{"formula": "Mn₃CrMo₂", "sg": "R3̄m, #166", "xc": "MS-PBEl", "cell volume per atom [Å³ per atom]": 12}
{"formula": "ordered Mo₁.₅W₀.₅O₃", "sg": "R3, #146", "xc": "DFT-PBEsol", "cell volume per atom [Å³ per atom]": 10}
{"formula": "InCuCa₂S₄", "sg": "I4̄2m, #121", "xc": "DFT-r2SCAN", "cell volume per atom [Å³ per atom]": 26}
{"formula": "Ru₂Mo₃Cr", "sg": "R3̄m, #166", "xc": "vdW-DF2", "cell volume per atom [Å³ per atom]": 16}
{"formula": "Cd₂LaCa", "sg": "Fm3̄m, #225", "xc": "DFT-PBEsol", "cell volume per atom [Å³ per atom]": 28}
{"formula": "IrCoGe₂", "sg": "Pmn2₁, #31", "case": "uniaxial strain ε = +1% along [010]", "xc": "DFT-HSE06", "remark": "doubtful: it relaxed to a cell whose proportions differ from the given one's by over 8%", "cell volume per atom [Å³ per atom]": 14}
{"formula": "Cd3ZnS3Te", "sg": "P3m1", "case": "+1.5% biaxial strain in the (0001) plane", "xc": "BEEF-vdW", "cell volume per atom [Å³ per atom]": 28}
{"formula": "cubic barium titanate", "sg": "Pm3̄m, #221", "xc": "PET-OMAD-S+D3(BJ) (machine-learned potential)", "cell volume per atom [Å³ per atom]": 12, "measured": "volume 12.87 Å³/atom (diffraction)"}
{"formula": "Ca₃GeO₅", "sg": "P4̄3m, #215", "xc": "r2SCAN+rVV10", "cell volume per atom [Å³ per atom]": 14}
{"formula": "CuRh", "sg": "Pm3̄m, #221", "xc": "DFT-r2SCAN", "cell volume per atom [Å³ per atom]": 13}
{"formula": "NaYSSe", "sg": "Cmmm, #65", "xc": "r2SCAN-L", "cell volume per atom [Å³ per atom]": 24}
{"formula": "SbNO", "sg": "P4̄, #81", "xc": "PET-OMat-S (machine-learned potential)", "cell volume per atom [Å³ per atom]": 20}
{"formula": "Zn2Pb3S3Se2", "sg": "R-3m", "xc": "HISS", "cell volume per atom [Å³ per atom]": 23}
{"formula": "zirconium dialuminide", "sg": "P6/mmm, #191", "xc": "DFT-HSE06", "cell volume per atom [Å³ per atom]": 18}
{"formula": "Sr₃SSe₂", "sg": "Immm, #71", "xc": "TM", "cell volume per atom [Å³ per atom]": 29}
{"formula": "vanadium diselenide", "sg": "R3m, #160", "case": "pressure: 1 GPa", "xc": "rVV10", "cell volume per atom [Å³ per atom]": 20}
{"formula": "ZrPtPdAu", "sg": "Pmmm", "xc": "DFT-PBEsol", "cell volume per atom [Å³ per atom]": 17}
{"formula": "Al₂PtNb", "sg": "P4/mmm, #123", "xc": "HISS", "cell volume per atom [Å³ per atom]": 15}
{"formula": "Pt₃Ru₆NbTa₂", "sg": "C2/m, #12", "case": "pressure: 4 GPa", "xc": "SevenNet-0 (machine-learned potential)", "cell volume per atom [Å³ per atom]": 15}
{"formula": "Ge2Sn3", "sg": "R3m", "xc": "DFT-r2SCAN", "cell volume per atom [Å³ per atom]": 30}
{"formula": "β-iron monoboride", "xc": "DFT-r2SCAN", "cell volume per atom [Å³ per atom]": 8, "measured": "volume 8.23 Å³/atom (300 K, diffraction)"}
{"formula": "Ni₈V₃Nb", "sg": "Immm, #71", "xc": "PET-OMat-S (machine-learned potential)", "cell volume per atom [Å³ per atom]": 12}
{"formula": "ordered TiPtSi₀.₇₅Ge₀.₂₅", "sg": "P4̄3m, #215", "xc": "DFT-PBEsol", "cell volume per atom [Å³ per atom]": 17}
{"formula": "ordered RbTa₀.₅Nb₀.₅S₃", "sg": "Imm2, #44", "xc": "HISS+SOC", "remark": "doubtful: the cells may differ in a second way, such as a distortion that only some of them made, so their differences needn't come from the stated change", "cell volume per atom [Å³ per atom]": 27}